r²SCAN run on BiScS3 (R3c), (11-20) surface plane finished: surface formation energy = 0.61 J/m^2
HSE run on Cu2ZnGeTe4 (I-42m), no spin finished: formation energy from the elements = -0.30 eV per atom
r²SCAN run on BaAgZn (P63/mmc) finished: calculated density = 5.94 g/cm3, energy relative to competing phases = 18 meV per atom, atomization energy per atom = 2.37 eV per atom, electronic density of states at the Fermi level N(EF) = 0.70 per eV per atom
r²SCAN run on Mg32Rh31InSi32 (Cm) finished: net magnetization = 0.00 μB per atom
r²SCAN run on Sc2Nb3Si3 (Cmcm) finished: calculated density = 5.43 g/cm3, energy relative to competing phases = 25 meV per atom, atomization energy per atom = 5.91 eV per atom, electronic density of states at the Fermi level N(EF) = 0.54 per eV per atom
r²SCAN run on Sc15MoC8 (P3m1) finished: cell volume per atom = 17.5 Å³ per atom
HSE06+D3 run on Ga4GeSb2Se (I-42m) finished: net magnetization = 0.00 μB per atom
RPA, on RPBE's structures run on ScNb3C4 (Cmmm), (201) surface plane, sites: 1 finished: ΔE_H* (RPA) = -0.13 eV, ΔE_Cl* (RPA) = -0.79 eV, RPA adsorption energy difference ΔE_H* − ΔE_Cl* = 0.66 eV
r²SCAN run on LaRhS3 (Pnma), neutral Rh vacancy, Rh-rich finished: E_f = 3.09 eV
HSE06+D3 run on MgHgCd2S4 (I-42m) finished: calculated bandgap energy = 2.29 eV
r²SCAN run on FeNiCuGe2 (P3m1), (10-10) surface plane finished: surface formation energy = 1.37 J/m^2
r²SCAN+U run on Li6Ni9(PO4)8 (P-1) finished: G = 43 GPa, elastic modulus = 109 GPa
r²SCAN, against HSE06's band edges run on Zn2TaN3 (Cmc21), interstitial Ni finished: donor CTL below the CB minimum = 1.69 eV, deepest defect energy level (above the VBM or below the CBM, whichever is closer) = 1.69 eV
r²SCAN+rVV10 run on LaBiOSe2 (P4/nmm) finished: cell volume per atom = 24.9 Å³ per atom
r²SCAN run on Ca4RhZr3V8O32 (I-42m) finished: formation energy from the elements = -2.80 eV per atom
the study of doping limits (r²SCAN, against HSE06's band edges) run on AgAlSeS (Cc) finished: CBM energy minus n-type Fermi-level pinning energy = 0.97 eV, Fermi-level limit for hole doping, measured upward from the top of the valence band = 0.04 eV, higher of the two doping limits, each measured into the gap from its band edge = 0.97 eV
HSE run on CaZn2P2 (P-3m1) finished: formation energy from the elements = -0.81 eV per atom
r²SCANh run on Ba15Zr12Ti4SnO48 (R3m) finished: calculated bandgap energy = 3.43 eV
r²SCAN+rVV10 run on ordered Hg0.25Zn0.75Te (I-42m), neutral Te vacancy finished: total magnetic moment change ΔM upon vacancy formation = 0.00 μB
r²SCAN run on SrCoAl4 (Pmma), (001) surface plane, no spin finished: surface formation energy = 0.93 J/m^2
r²SCAN+rVV10 run on PbTb4Te3 (Pm-3m), neutral Te vacancy, Te-rich finished: E_f = 4.31 eV
DFT-LDA run on B20 PdAl finished: net magnetization = 0.00 μB per atom
DD-RSH-CAM with spin-orbit coupling run on Mg3Mo2O9 (P21/m) finished: calculated difference between the lowest direct and fundamental band gaps (E_dir − Eg) in DD-RSH-CAM = 0.03 eV
the study of a defect (r²SCAN+rVV10, against HSE06's band edges) run on Bi2OS2 (P4/nmm), interstitial Zn finished: E_form (mid-gap Fermi level, growth conditions favoring the defect) = 0.68 eV, ΔEf of the interstitial (EF at mid-gap, μ of the pure element) = -0.50 eV
r²SCAN run on V4AlC3 MAX phase, (10-10) surface plane finished: surface formation energy = 2.14 J/m^2
a learned potential (on structures that it relaxed and DFT didn't) run on MgIn2O4 (Imma), ion: Cu, by: interstitial, directions: 1 finished: MLIP migration barrier of interstitial Cu along the lowest-energy path = 0.502 eV
r²SCAN run on rammelsbergite (NiAs2) (Pnnm) finished: cell volume per atom = 16.3 Å³ per atom; vs observed: volume 16.29 Å³/atom (diffraction)
r²SCAN run on Mn6Si2B (P-62m) finished: maximum magnetic moment on an individual atom = 3.05 μB, Js = 1.92 T, absolute spin polarisation at the Fermi level = 1 %, magnetic energy difference ΔE = E_other − EFM (lowest-energy other order) = 32 meV per magnetic atom
HSE06 (on a learned potential's structures, which DFT didn't relax again where its forces were small, with any size correction from that potential's own relaxations, and in HSE06's lattice) run on La4Ti3O8S4 (C2) finished: HSE06 diffusion barrier for interstitial copper along the most favourable path = 1.272 eV
r²SCAN+U+rVV10 run on MnAl2O4 spinel finished: cell volume per atom = 9.8 Å³ per atom
HSE run on Tb2PdO4 (Cmce) (remark: 4f levels left out) finished: calculated bandgap energy = 1.87 eV
HSE run on K2ZrGe2O7 (C2/c), neutral O vacancy finished: total magnetic moment change ΔM upon vacancy formation = 0.00 μB